Simulation summary

Calculations on USbTe [P4/nmm, tetragonal] with DFT-PBEsol yield a volume of 26.6 Å³ per atom. In the lab, it shows a volume of 28.15 Å³/atom (diffraction).
Calculations on Sr3Sn2O7 [Cmcm] with SevenNet-0 (machine-learned potential) yield a volume of 14.7 Å³ per atom. Measurements on Sr3Sn2O7 (Cmcm) find a volume of 14.12 Å³/atom (diffraction).